Compound & Symmetry & Case & Method & Remark & Result & experiment \\
\hline
ordered Ge0.75Si0.25 & P-4m2 & - & LDA & - & lowest optical-branch frequency at the BZ center (negative for an imaginary mode) 89.39 cm⁻¹ & - \\
ordered CdMnSe0.5Te1.5 & Cm & +1.5% biaxial strain in the (001) plane & LDA & - & maximum spin magnetic moment on a single atom 4.730 Bohr magnetons & - \\
BiSbSTe2 & R3m & +1% biaxial strain in the (0001) plane & PET-MAD-S 1.6+D3(BJ) (machine-learned potential) & - & volume per atom 31 Å^3/atom & - \\
B1 titanium(IV) carbide & - & at 6 GPa & PBE & - & volume per atom 10 Å^3/atom & TiC (Fm-3m) at ambient pressure: volume = 10.13 Å³/atom (diffraction) \\
ordered Hf0.5Zr0.25Ti0.25Si & Pm & - & r2SCAN & - & shortest Si–neighbor distance in the first coordination shell 2.429 Å; longest center-to-vertex distance in the Si coordination polyhedron 2.905 Å & - \\
HfGeZr2O8 & P1 & - & PBE & - & longest center-to-vertex distance in the Ge coordination polyhedron 1.940 Å & - \\
MoSnS4 & - & 2D form & PBE & - & mean density of states in a window of roughly ±0.2 eV centred on E_F 0.409 states/eV per atom & - \\
ordered In0.5Ga0.25Al0.25P & R3m & - & MACE-MPA-0 (machine-learned potential) & - & E_f -0.3 eV atom⁻¹ & - \\
ordered Sc0.75In0.25N & Pm-3m & - & PBE & without LO-TO splitting & highest phonon wavenumber at q = 0 (without LO–TO splitting) 518 cm⁻¹ & - \\
PbGeSe2Te & - & 2D form & MACE-MPA-0 (machine-learned potential) & doubtful: it includes the strain energy of another functional's geometry & E_f -0.2 eV atom⁻¹ & - \\
CdAl2Se2Te2 & Ama2 & C2 order with 50% unlike pairs & PBEsol & - & harmonic mean of the directional hole effective masses 0.284 m0; energy difference ΔE with respect to the C2 arrangement having 67% dissimilar-atom pairs 45.59 meV/atom & - \\
Mg7La & P4/mmm & +1% biaxial strain in the (001) plane & PBE+SOC & doubtful: it includes the strain energy of another functional's geometry & E(ε) − E(0) -0.322 meV/atom & - \\
Fe3Se4 & C2/m & spins ferromagnetic & r2SCAN+rVV10 & doubtful: it includes the strain energy of another functional's geometry & E_f -0.2 eV atom⁻¹ & Fe3Se4 (C2/m): formation enthalpy = -212.2 kJ/mol \\
PbCdTe2 & I4/mcm & at 4.5 GPa & SevenNet-0 (machine-learned potential) & - & volume per atom 28 Å^3/atom & - \\
AsSbCl3I3 & P3 & - & HSE06@PBE & - & computed bandgap 3.2 eV & - \\
rutile iron difluoride & - & - & PBE & - & volume per atom 12 Å^3/atom & volume = 12.16 Å³/atom (diffraction) \\